Calculated properties

Calculations on Y₅CsS₈ (C2/m) with hybrid DFT (HSE06) yield a calculated bandgap energy of 3.1 eV. With r2SCAN with spin–orbit coupling, we obtain for VHfO₄F (C2/m) a spin-orbit-induced spin splitting in the valence band of 0.00 meV, a valence-band linear Rashba/Dresselhaus spin-splitting coefficient of 0.00 eV Å, a CB spin splitting of 0.00 meV and a conduction-band spin-splitting constant α of 0.00 eV Å. With r2SCAN+rVV10, we obtain for Y₂La₂CSb₂ (I4/mmm) a net spin moment of 0.1 μ_B/atom. Calculations on C11H8FNO (P-1) with r2SCAN+rVV10 yield an electron mass 4° off the a-axis of 11 m_0, an electron effective mass at 5° from [111] of 19 m_0 and an electron effective mass at 9° from [011̄] of 31 m_0. Calculations on AgSbTeSe (Cm) with r2SCAN+rVV10 yield a D(EF) of 0.018 per eV per atom. Calculations on Mg3Cu4Ge4 (Immm) with DFT (r2SCAN) yield a CIELAB lightness L* of 76, an a* of 3, a CIELAB b* of -2 and a CIE 1976 a,b chroma of 3. Calculations on C10H18O7 (P21) with r2SCAN+rVV10 yield a cell volume per atom of 8 Å^3/atom. Calculations on Cr₃S₄ (P6₃/m) with DFT (r2SCAN) yield an E_f of -1.0 eV atom⁻¹. Experimentally, Cr3S4 (brezinaite, C2/m) has a formation enthalpy of -599.2 kJ/mol, or -0.8872 eV/atom (298.15 K). Calculations on V₂InNa₃O₈ (C2/m) with DFT (r2SCAN) yield an E above hull of 0.0 meV/atom, a cohesive energy of 5.06 eV atom⁻¹ and a calculated density of 3.71 g/cm3. With hybrid DFT (HSE06), we obtain for BaGa2Si2O8 (C2/c) a calculated bandgap energy of 6.0 eV. With r2SCAN+rVV10, we obtain for RaSeCl (Immm) a hole mass along the b-axis of 0.85 m_0 and a mh* along a of 1.8 m_0. Calculations on V₂Ta₂PbO₁₁ (R3̄m) with GW (G0W0@r2SCAN) yield a calculated bandgap energy of 4.5 eV. Experiment gives V2Ta2PbO11 (Cm) a band gap of 2.24 eV (powder, UV-vis diffuse reflectance).